First-principles data

Q: What does r2SCAN+SOC give for Ti₃Al (No. 223)?
A: The ΔEf is -0.23 eV per atom.
Experimentally, Ti3Al (P63/mmc) has a formation enthalpy of -100 kJ/mol.

Q: What does r²SCAN give for TeO2 (Fdd2) (remark: doubtful: it relaxed to a cell whose proportions differ from the given one's by over 8%)?
A: The volume is 15.8 Å³ per atom.
In the lab, TeO2 (P41212) shows a volume of 14.70 Å³/atom (diffraction).